First-principles data

Crystal  Symmetry  System  Theory  Remark  Result  experiment
tetragonal Co2FeNi  No. 123  (110)-oriented surface, thickness t = 6.9 Å  LDA  -  work function φ 4.69 eV  -
trigonal AlAsGaSb  No. 156  (11-20)-oriented surface, thickness t = 4.2 Å  HSE06@PBE  -  CBM depth below vacuum 3.48 eV  -
rhombohedral C2InV  No. 160  P_C (next to 1 In and 3 V), with 25% phosphorus  GGA-PBEsol  doubtful: the moment doesn't fit the electron count, so bands are partly filled on this k-mesh  M_tot per cell 0.795 μB; largest local spin magnetic moment μ_spin 0.658 μB  -
orthorhombic ordered InSe0.5S0.5  No. 31  -  r2SCAN+D3(BJ)-ATM  -  formation energy per atom -0.70 eV atom⁻¹  -
monoclinic Mg2STe3Zn2  No. 8  -  GGA-PBEsol  -  minimum nearest-neighbour distance 2.441 angstrom  -
trigonal CN2Ti2V  No. 156  (11-20)-oriented surface, thickness t = 7.4 Å  r²SCAN  -  calculated energy band gap 0.00 eV  -
ferroelectric LiNbO3  R3c  neutral Li interstitial, 40-atom cell  GGA-PBE  -  maximum host-atom displacement 0.436 angstrom  -
β-zirconium nitride chloride  -  ultrathin sheet, 1-layer-thick film  PBE+D3(BJ)  -  cleaving energy 0.28 J m-2  -
trigonal Mo2S2SeTe  No. 156  P_S (site 2 of 2), 1 out of 8  PBE+D3(BJ)  -  a 3.274 angstrom; cell parameter along the c axis 12.50 angstrom; mean dopant-site bond length (CN = 3) 2.421 angstrom; relative change in volume per atom -0.662 %  -
orthorhombic IrO4Ti  No. 65  H_i^0, 24-atom simulation cell, with respect to the elemental phases  GGA-PBEsol  -  formation energy E_f -0.46 eV  -
1T-platinum ditelluride  -  (10-10)-oriented surface, thickness t = 7.0 Å  CHGNet 0.3.0 (machine-learned potential)  -  surface energy 0.36 J m-2  -
TiTe2  C2/m  -  PBE+D3(BJ)  -  mean density of states in a window of roughly ±0.4 eV centred on E_F 0.490 states/eV per atom; direction-averaged ω_p 3.466 eV; ρ × λ (directional average) 20.65 10⁻¹⁶ Ω m²  -
rhombohedral antimony triselenide  -  ultrathin sheet, 3-layer-thick film  r2SCAN+D3(BJ)  -  IP 5.25 eV  Sb2Se3 (orthorhombic, Pbnm setting, Pnma): ionisation energy 5.13 eV ((100) face, XPS valence band edge and secondary electron cut-off)
trigonal CNNbTa  No. 156  B_C, 1 out of 9  SCAN  doubtful: it includes the strain energy of another functional's geometry  ΔE_sub 0.67 eV  -
CdHgSSe  P3m1  -  SCAN  -  calculated energy gap between occupied and unoccupied states 0.084 eV  -
rhombohedral Ag2In2Li  No. 166  -  LDA  doubtful: it includes the strain energy of another functional's geometry  formation energy per atom -0.15 eV atom⁻¹  -
15R-zinc sulphide  No. 160  (11-20)-oriented surface, thickness t = 5.7 Å  HSE06+D4  -  calculated energy band gap 3.77 eV  bulk ZnS (sphalerite, F-43m): band gap 3.7 eV (0 K)
monoclinic ordered W0.5Mo0.5O3  No. 11  -  rev-vdW-DF2  -  formation energy per atom -2.15 eV atom⁻¹  -
rhombohedral CNNbTi  No. 160  (11-20)-oriented surface, thickness t = 9.2 Å  GGA-PBEsol  -  avg. NN distance r_NN 2.074 angstrom; film thickness (nucleus to nucleus) 7.711 angstrom; minimum nearest-neighbour distance 1.967 angstrom  -
monoclinic FePdSi2  No. 4  (001)-oriented surface, thickness t = 18.7 Å  GGA-PBE  doubtful  avg. NN distance r_NN 2.361 angstrom; film thickness (nucleus to nucleus) 17.46 angstrom; minimum nearest-neighbour distance 2.291 angstrom  -
rhombohedral GaO3Sc  No. 148  -  MACE-MPA-0+D3(BJ) (machine-learned potential)  -  E_mix (ref. Ga2O3 and Sc2O3, both R-3) -0.387 meV atom⁻¹  -
trigonal AlGaInN3  No. 156  Al_Ga^0, 24-atom simulation cell, with respect to the elemental phases  MACE-MPA-0+D3(BJ) (machine-learned potential)  -  formation energy E_f -2.21 eV  -
monoclinic HfO4Sn  No. 14  (001)-oriented surface, thickness t = 5.3 Å  PBE0@PBE  -  IP 8.51 eV  -
GeZrO4  Cmmm  -  GGA-PBE  -  calculated energy band gap 1.22 eV  -